Crystal; Space group; Case; Method; Remark; Result; measured
YZn6Sb; P4/mmm; -; r²SCAN; -; DOS near EF (about ±0.2 eV) 0.435 states/eV per atom; -
SrThBr6; R-3; -; GGA-PBEsol; -; theoretical E_gap 4.04 eV; -
Hg4OTe3; P3m1; -; r²SCAN+D3(BJ); -; DOS near EF (about ±0.2 eV) 0.122 states/eV per atom; -
niobium (Nb); Fddd; biaxially strained by +1.5% in the (010) plane; HSE; without LO-TO splitting; top zone-centre optical mode 214 1/cm; -
Pd2AgSn; Fm-3m; -; GGA-PBEsol; -; softest optical mode frequency at q = 0 (negative if unstable) 121.1 1/cm; -
GaAl2N3; I-4m2; -; MS2; doubtful; harmonic average of the effective mass of holes over crystal directions 0.594 m_0; -
LaZnPO; R-3m; -; MACE-MPA-0 (machine-learned potential); -; "elastic stiffness c44 46.34 GPa; Poisson's ratio (Voigt–Reuss–Hill average) 0.297; aggregate compressional wave velocity VP 5.482 km s⁻¹; polycrystalline transverse sound velocity 2.943 km s⁻¹; Debye characteristic temperature from elastic data 369.1 K"; -
hexagonal zinc telluride; P6_3mc; -; GGA-PBEsol; -; average volume per atom 27.9 Å3/atom; volume = 27.59 Å³/atom (diffraction)
Ti3TeS5; Cm; -; r²SCAN+D3(BJ); -; "VRH shear modulus G 23.61 GPa; polycrystalline Young's modulus (Hill) 59.24 GPa; highest phonon frequency at q = 0 for the cell used in the calculation 401.0 1/cm; Poisson's ratio (Voigt–Reuss–Hill average) 0.255"; -
Cd6S2TeSe3; Cm; -; GGA-PBEsol; -; K0 52 GPa; -
CuHgTlTe3; Cm; on the lattice of CuHgInTe3; B3PW91; doubtful: the k-mesh, or the interpolation on it, may be too coarse; theoretical direct band gap 0.195 eV; -
GaAl4N2P3; I-4m2; -; PET-OMat-S (machine-learned potential); -; softest optical mode frequency at q = 0 (negative if unstable) 91.84 1/cm; -
AgGe2P3; Cm; -; HSEsol; doubtful; theoretical E_gap 0.29 eV; -
aluminum niobate (AlNbO4); Pnc2; -; r²SCAN+D3(BJ)-ATM; -; E_form -3.07 eV/atom; -
Re3Ga; Fm-3m; -; GGA-PBEsol; -; "DOS near EF (about ±0.2 eV) 0.886 states/eV per atom; VRH shear modulus G 74.20 GPa; polycrystalline Young's modulus (Hill) 206.8 GPa; elastic stiffness c11 371.3 GPa; elastic stiffness c12 299.0 GPa; elastic stiffness c44 119.6 GPa"; -
CoNiCuAl3; P3m1; biaxially strained by +1.6% in the (11-20) plane; r²SCAN; -; "DOS near EF (about ±0.2 eV) 0.392 states/eV per atom; intraband plasma frequency ωp (isotropic average) 4.871 eV; orientation-averaged ρλ product 12.62 10⁻¹⁶ Ω m²; E(ε) − E(0) 6.281 meV per atom; ⟨σ∥⟩ (tension positive) 5.027 GPa"; -